Simulation summary

InAsS4 (I-4, tetragonal); LDA; volume per atom: 23.4 Å³/atom
C24H16 (P2_1, monoclinic), at a pressure of 8 GPa; r2SCAN+D3(BJ) (remark: doubtful: the cell isn't fully relaxed); volume per atom: 7.1 Å³/atom [expt.: C24H16 (P21) at ambient pressure: volume 9.31 Å³/atom (293 K, diffraction)]
ordered Hf0.5Zr0.5SeTe (P-3m1, trigonal); rev-vdW-DF2; volume per atom: 27.6 Å³/atom
Ni2Co3 (P4/mmm, tetragonal); r2SCAN+rVV10; volume per atom: 10.6 Å³/atom
NbWCd2N4 (P-6m2, hexagonal); AM05; volume per atom: 11.5 Å³/atom
Ta2Ba4O9 (P6_3/m, hexagonal), uniaxial strain ε = -1.2% along [1-100]; SevenNet-l3i5 (machine-learned potential); volume per atom: 18.3 Å³/atom [expt.: unstrained Ta2Ba4O9 (P63/m): volume 17.83 Å³/atom (diffraction)]
3R-WS2 (R3m), +1.5% uniaxial strain along [1-100]; SevenNet-l3i5+D3(BJ) (machine-learned potential); volume per atom: 17.4 Å³/atom [expt.: unstrained WS2 (R3m): volume 17.74 Å³/atom (diffraction)]
HfAg3Cl7 (Cm, monoclinic); SevenNet-l3i5 (machine-learned potential) (remark: doubtful: it relaxed to a cell whose proportions differ from the given one's by over 8%); volume per atom: 31.5 Å³/atom
NbAlPb2O6 (Fm-3m, cubic); optB88-vdW; volume per atom: 12.4 Å³/atom
Au3AgPd4V4 (C2, monoclinic); PBEsol (remark: doubtful); volume per atom: 14.6 Å³/atom
BaAt2 (P-3m1, trigonal); HSE06+D3; volume per atom: 56.1 Å³/atom
La4Zn2In (R-3m); PBEsol; volume per atom: 28.2 Å³/atom
Sb2Ga3P4As (R3m, rhombohedral); PET-OMAD-S (machine-learned potential); volume per atom: 24.1 Å³/atom
BiCu3Se4 (C2/m, monoclinic); r²SCAN; volume per atom: 20.5 Å³/atom
C6H10BrNO2 (P-1); r2SCAN+D3(BJ); volume per atom: 9.3 Å³/atom
SnMnCd (P4/nmm, tetragonal); MACE-MPA-0 (machine-learned potential) (remark: not the ground state); volume per atom: 21.2 Å³/atom